Q: What does MACE-MPA-0 (machine-learned potential) give for a two-dimensional crystal of BiSbSeTe2 (ΔL/L0 = +3.2% along the in-plane direction orthogonal to a shortest lattice vector, other dimensions clamped)?
A: The lowest optical phonon at the zone centre (negative if imaginary) is 37.47 cm⁻¹.

Q: What does TPSS give for YInN2 [R-3m] (constrained to the ScInN2 lattice)?
A: The theoretical band gap is 2.05 eV.

Task: estimate the SCAN result for zinc-blende SiGe [F-43m].
Answer: energy relative to the Imm2 structure 11.45 meV/atom

Task: estimate the LDA result for Na2BiSbO6 [R3].
Answer: hole mass (harmonic mean over directions) 4.334 m_e

Q: What does PBE give for LaSnAlTiO6 [F-43m]?
A: The lattice constant a is 7.753 Å, the density is 6.107 g/cm³, the mean distance to the nearest neighbour is 2.084 Å, the shortest distance from Al to its first shell of neighbours is 1.914 Å and the longest distance from Al to its first shell of neighbours is 1.914 Å.

Q: What does PBE+D3(BJ) give for LiBSe2 [R3m]?
A: The lowest optical phonon at the zone centre (negative if imaginary) is 60.66 cm⁻¹.

Task: estimate the r²SCAN result for Zn2Hg3SeTe4 [Imm2].
Answer: density 6.987 g/cm³, mean distance to the nearest neighbour 2.663 Å, lattice constant a 4.464 Å, lattice constant b 22.30 Å, lattice constant c 6.311 Å and mean distance from the Zn site to its 4 nearest neighbours 2.661 Å

Task: estimate the rigid-ion Morse (force field) result for ferric oxide (Fe2O3) [R-3c] (+1.5% strain along the [1-100] axis, no transverse cell relaxation).
Answer: energy relative to the unstrained cell 2.481 meV/atom and uniaxial stress, positive in tension 5.535 GPa

Task: estimate the HSE06@PBE result for a two-dimensional crystal of tungsten diselenide (WSe2) (constrained to the WS2 lattice).
Answer: electron affinity 3.22 eV

Task: estimate the MACE-MPA-0 (machine-learned potential) result for 3C-aluminum nitride.
Answer: Vickers hardness (empirical estimate) 17.52 GPa, longitudinal speed of sound in a polycrystal 10.66 km/s, transverse speed of sound in a polycrystal 6.043 km/s and elastic Debye temperature 907.5 K
Measurements on AlN (P63mc) find a Knoop hardness of 1230 kgf/mm² (100 g load), a longitudinal speed of sound of 10400 m/s (single crystal, thickness extensional mode) and a transverse speed of sound of 6.396 km/s (single crystal, average of measured single-crystal elastic constants). Measurements on AlN (wurtzite, P63mc) find a Debye temperature of 1150 K.

Q: What does rev-vdW-DF2 give for Sn3GeO4 [Cm] (under uniaxial strain of -1% in the [001] direction)?
A: The lattice constant a is 5.380 Å, the lattice constant b is 5.374 Å, the lattice constant c is 9.366 Å, the density is 6.044 g/cm³, the mean distance to the nearest neighbour is 2.146 Å and the shortest distance from O to its first shell of neighbours is 2.006 Å.

Q: What does HSE06@PBE give for 6H-zinc sulfide (-3% biaxial strain parallel to (0001))?
A: The theoretical smallest direct gap is 3.228 eV.
Experimentally, unstrained ZnS (6H, P63mc) has a band gap of 3.84 eV.

Q: What does ADP (force field) give for ZrNb7 [P2/m] (-0.75% biaxial strain parallel to (100))?
A: The volume is 18.1 Å³ per atom.

Q: What does PBEsol give for CuAlMo2S8 [P2]?
A: The density of states within about 0.4 eV of the Fermi level is 0.525 states/eV per atom.

Q: What does PBE give for NiAg2Al3 [P4/mmm] (+0.75% biaxial strain parallel to (001))?
A: The strain normal to the (001) plane is -1.468 %.

Task: estimate the PBEsol result for HfZrO4 [I-4m2] (remark: without LO-TO splitting).
Answer: highest zone-center phonon frequency 638 cm⁻¹

Q: What does PBEsol give for FePt4Co3 [P-4m2] (+1.5% biaxial strain parallel to (001))?
A: The theoretical band gap is 0.00 eV.

Q: What does PET-OMat-S (machine-learned potential) give for SnGe6Pb [P3m1]?
A: The volume is 27.3 Å³ per atom.

Task: estimate the LDA result for 1T-titanium disulfide (+1% biaxial strain parallel to (0001)).
Answer: lowest optical phonon at the zone centre (negative if imaginary) 179.7 cm⁻¹

Task: estimate the PBEsol+D3 result for Cd3ZnS3Se [R3m].
Answer: lowest optical phonon at the zone centre (negative if imaginary) 43.60 cm⁻¹

Task: estimate the AM05 result for orthorhombic lanthanum scandate [Pnma] (under uniaxial strain of +3% in the [100] direction).
Answer: theoretical band gap 3.94 eV
In experiments on unstrained LaScO3 (Pnma), the band gap is 6.0 eV (onset of optical conductivity).

Task: estimate the PBE result for dihafnium silicide (Hf2Si) [I4/mcm].
Answer: volume 18.8 Å³ per atom

Q: What does PBE+D3(BJ) give for Pt2TeSe3 [P2/m] (+1% biaxial strain parallel to (001))?
A: The volume is 21.0 Å³ per atom.

Task: estimate the PBE result for hexagonal lanthanum oxide [P-3m1].
Answer: elastic constant C33 133.5 GPa and elastic constant C44 57.23 GPa

Task: estimate the LDA result for Ga3AlN3P [P3m1].
Answer: volume 13.0 Å³ per atom

Task: estimate the LDA result for Ti5RuAlC3 [R3m] (under uniaxial strain of +3% in the [0001] direction).
Answer: lattice constant a 2.976 Å, lattice constant c 48.09 Å, density 5.448 g/cm³, mean distance to the nearest neighbour 2.219 Å, shortest distance from Al to its first shell of neighbours 2.907 Å and longest distance from Al to its first shell of neighbours 2.976 Å

Task: estimate the GW (G0W0 from PBE) result for ScInN2 [R-3m] (under an applied pressure of 2 GPa).
Answer: theoretical band gap 2.76 eV

Q: What does PBEsol give for HfWO5 [Pmn21] (+1% biaxial strain in the (010) plane)?
A: The theoretical smallest direct gap is 0.768 eV.

Task: estimate the PBE result for FeSi-type RuSi [P213].
Answer: volume 13.3 Å³ per atom

Task: estimate the PET-OMat-S (machine-learned potential) result for Pt6GaPb [P4/mmm] (+1.5% biaxial strain parallel to (100)).
Answer: energy relative to the unstrained cell 2.722 meV/atom and mean in-plane stress, positive in tension 1.685 GPa

Task: estimate the PET-OMat-S (machine-learned potential) result for PtCoPd6 [R-3m].
Answer: elastic constant C11 254.7 GPa, elastic constant C12 145.4 GPa, elastic constant C13 99.93 GPa, elastic constant C33 300.4 GPa and elastic constant C44 12.43 GPa

Task: estimate the PBE result for W4N3 [I4/mmm] (remark: doubtful: it includes the strain energy of another functional's geometry).
Answer: formation energy 0.08 eV per atom